Simulation summary

Experiment gives AlN (P63mc) a bulk modulus of 220 GPa (wurtzite). Within PET-OMAD-S (machine-learned potential), wurtzite AlN (P63mc) is found to have a B$_0$ of 193 GPa. L21 TiCu$_2$Al was studied in LDA, where its B$_0$ equals 164 GPa. When MgH2 (P42/mnm) is measured, the bulk modulus is 45 GPa (TiO2 type). α-MgH$_2$ (P4$_2$/mnm, tetragonal) was studied in GGA-PBEsol, where its B$_0$ equals 52 GPa. Within PET-MAD-S 1.6 (machine-learned potential), NbRu$_2$Ir (P4/mmm, tetragonal) is found to have a B$_0$ of 253 GPa. When ZnTe (F-43m) is measured, the bulk modulus is 50.6 GPa (zinc blende (ZnTe-I), powder, high-pressure XRD). Within LDA, ZnTe (F-43m) is found to have a B$_0$ of 56 GPa. ordered Na$_{0.25}$Li$_{0.75}$H (Pm$\bar{3}$m, cubic) was studied in GGA-PBEsol, where its B$_0$ equals 33 GPa. Within PET-OMAD-S (machine-learned potential), ordered W$_{0.5}$Mo$_{0.5}$Si$_2$ (P4/mmm, tetragonal) is found to have a B$_0$ of 208 GPa. Within GGA-PBEsol, Mo$_3$Ag (Cmmm, orthorhombic) is found to have a B$_0$ of 223 GPa. Within PET-OMAD-S+D3(BJ) (machine-learned potential), ordered InSe$_{0.5}$S$_{0.5}$ (R3m, rhombohedral) is found to have a B$_0$ of 35 GPa. CaCN$_2$ (R$\bar{3}$m, rhombohedral) was studied in PET-OMat-S (machine-learned potential), where its B$_0$ equals 67 GPa. Within GGA-PBEsol, TiSiC$_2$ (P$\bar{4}$m2, tetragonal) (-1% biaxial strain in the (110) plane) is found to have a B$_0$ of 194 GPa. MgHg2Te3 (I-4m2) was studied in GGA-PBEsol, where its B$_0$ equals 40 GPa. Within GGA-PBEsol, CaCd$_2$Sb$_2$ (P$\bar{3}$m1, trigonal) is found to have a B$_0$ of 45 GPa. Within MACE-MPA-0 (machine-learned potential), TiVSi$_2$ (P4/mmm, tetragonal) is found to have a B$_0$ of 114 GPa. In the lab, KBr (rocksalt, Fm-3m) at ambient pressure shows a bulk modulus of 14.8 GPa (293 K). NaCl-type KBr (at 6 GPa) was studied in GGA-PBEsol, where its B$_0$ equals 42 GPa. Li$_8$Se$_3$O (Pm$\bar{3}$m, cubic) was studied in GGA-PBEsol, where its B$_0$ equals 41 GPa.